Computed values

TiCo₂Si (space group Fm-3m, cubic) by vdW-DF-cx -> a-axis lattice constant 5.696 Å; vs measured: a = 5.77 Å
Magnéli phase Ti₄O₇ by RPBE -> a-axis lattice constant 5.676 Å, unit cell dimension b 7.021 Å, cell length c 7.233 Å, unit-cell parameter α 64.18 degrees, lattice angle β 70.95 degrees, interaxial angle gamma 74.90 degrees; vs measured: a = 5.593 Å (X-ray diffraction, on the paper's own axes)
L12 AlZr₃ by SCAN -> a-axis lattice constant 4.376 Å; vs measured: a = 4.372 Å (Cu3Au type)
AuSrSi₃ (space group I4mm, tetragonal) by HSE06+D3 -> a-axis lattice constant 4.330 Å, cell length c 9.827 Å; vs measured: a = 4.409, c = 9.947 Å